First-principles data

PBE+U gives MoCr2BiO8 (No. 12) a unit-cell edge length a of 9.817 Å, a length of lattice vector b of 8.406 Å, a unit cell dimension c of 7.481 Å and an interaxial angle β in the conventional cell of 98.50 °.
PBE gives zinc-blende BP (No. 216) an average volume per atom of 12 Å³/atom. Experiment gives it a volume of 11.77 Å³/atom (diffraction).
r2SCAN+D3(BJ)-ATM predicts that BiTaBr8 (No. 10) has an average volume per atom of 32 Å³/atom.
r2SCAN predicts that a sheet of GeSe (on the lattice of GeS) has a computed direct band gap of 0.917 eV.
PBE predicts that Mn3InC (No. 221) (cell parameters taken from Ti3InC) has an average DOS within approximately ±0.2 eV of the Fermi level of 0.592 states/eV per atom, a spin polarization ratio near the Fermi energy of -49.59 % and a highest spin magnetic moment among all atomic sites of 3.452 Bohr magnetons.
PBEsol predicts that Ta3SnSe6 (No. 193) (cell parameters taken from Ta3SnS6) has a nearest-neighbor distance averaged over all atoms of 2.561 Å and a Se-site bond length averaged over the 3 nearest neighbours of 2.554 Å.
r2SCAN+rVV10 predicts that TiSnS3Se (P3m1) has a lowest zone-center optical phonon frequency (negative if imaginary) of 27.20 cm-1.
PBE predicts that HfNbSi2 (No. 166) has an average DOS within approximately ±0.2 eV of the Fermi level of 0.570 states/eV per atom and a mean Fermi speed of 4.008 10⁵ m/s.
PBEsol gives In2AlAs3 (No. 6) a heat of formation of -0.3 eV/atom.
PBEsol predicts that TiV2NbO8 (No. 47) has a net magnetic moment μ of 0.2 μB per atom.
LDA predicts that ordered W0.25Mo0.75Te2 (No. 44) (-1.5% isotropic strain within the (010) plane) (remark: doubtful) has an electron effective mass of 0.43 m0.
r2SCAN+rVV10 predicts that ordered Hf0.5Zr0.5NbO4 (No. 6) (remark: doubtful) has an average DOS within approximately ±0.4 eV of the Fermi level of 0.438 states/eV per atom.
r2SCAN predicts that rock-salt InSb (Fm-3m) (-0.5% uniaxial strain along [111]) has a computed bandgap of 0.0 eV. When unstrained InSb (F-43m) is measured, the band gap is 0.17 eV (298 K, direct).
SevenNet-0 (machine-learned potential) gives Ir3Ni3Cd8 (No. 12) an average volume per atom of 18 Å³/atom.
PET-OMAD-S (machine-learned potential) gives MoAl2 (No. 141) a lowest zone-center optical phonon frequency (negative if imaginary) of 105.2 cm-1.
PBE gives O3-NaCoO2 (at 10 GPa) an average volume per atom of 9 Å³/atom.
PET-OMAD-S (machine-learned potential) predicts that Zr6CN5 (No. 12) has an average volume per atom of 12 Å³/atom.
PBEsol gives a sheet of PbSe (on the lattice of SnSe) an ionization energy of 4.2 eV.
SevenNet-l3i5 (machine-learned potential) gives CsBa2PCl2 (P-6m2) an average volume per atom of 39 Å³/atom.
r2SCAN gives Ru3Ir5 (No. 38) (remark: doubtful: the k-mesh, or the interpolation on it, may be too coarse) an average DOS within approximately ±0.2 eV of the Fermi level of 0.943 states/eV per atom.
PBE gives ScAg2Mg (No. 225) (-3.6% biaxial strain in (110), no Poisson relaxation) an average DOS within approximately ±0.2 eV of the Fermi level of 0.669 states/eV per atom, a mean Fermi speed of 5.032 10⁵ m/s, an E_strain of 32.56 meV/atom and a mean biaxial stress (tension positive) of -8.166 GPa.
PBEsol gives Sn6CO (No. 149) an average DOS within approximately ±0.2 eV of the Fermi level of 0.491 states/eV per atom.
SevenNet-0 (machine-learned potential) gives LaTe2 (No. 59) a total-energy difference E − E_P4/nmm of 0.00 meV/atom.
LDA gives Pb2SnSe3 (No. 65) (remark: doubtful: it includes the strain energy of another functional's geometry) a heat of formation of -0.5 eV/atom.
r2SCAN gives Nb4MoN5 (No. 166) (at 5 GPa) (remark: doubtful) an average DOS within approximately ±0.2 eV of the Fermi level of 0.481 states/eV per atom.
PBEsol gives ScBN2 (No. 156) an electron effective mass of 1.83 m0.
PBEsol predicts that ordered Cd2MnS1.5Se1.5 (No. 156) (cell parameters taken from Cd4Zn2S3Se3) has a computed bandgap of 0.0 eV.
r2SCAN predicts that ZnSe (Fm-3m) has an average volume per atom of 19 Å³/atom. In the lab, ZnSe (F-43m) shows a volume of 22.55 Å³/atom (diffraction).
AM05 gives ordered Cd0.5Zn0.5Se (No. 160) a computed bandgap of 0.7 eV. In experiments on Cd0.5Zn0.5Se (alloy, F-43m), the band gap is 2.1 eV (experimental value quoted from Adachi's 2009 compilation).
PET-OMat-S+D3(BJ) (machine-learned potential) gives ordered InSe0.5S0.5 (No. 160) a G_H of 13.92 GPa, an aggregate Young's modulus Y (VRH) of 36.03 GPa, an elastic constant C11 of 74.17 GPa, an elastic constant C12 of 22.48 GPa, an elastic constant C13 of 13.28 GPa and an elastic constant C33 of 35.88 GPa.
MACE-MPA-0 (machine-learned potential) predicts that Hf4Al2CO (P-3m1) has a G_H of 75.53 GPa, an aggregate Young's modulus Y (VRH) of 191.8 GPa, an elastic constant C11 of 223.7 GPa, an elastic constant C12 of 84.01 GPa, an elastic constant C13 of 105.0 GPa and an elastic constant C33 of 215.4 GPa.
PBEsol predicts that Ga5AlP3As3 (No. 25) ([001] axis strained uniaxially by +1%) has a d_max from Ga to its first coordination shell of 2.439 Å and a mean transverse strain ε_trans of -0.305 %.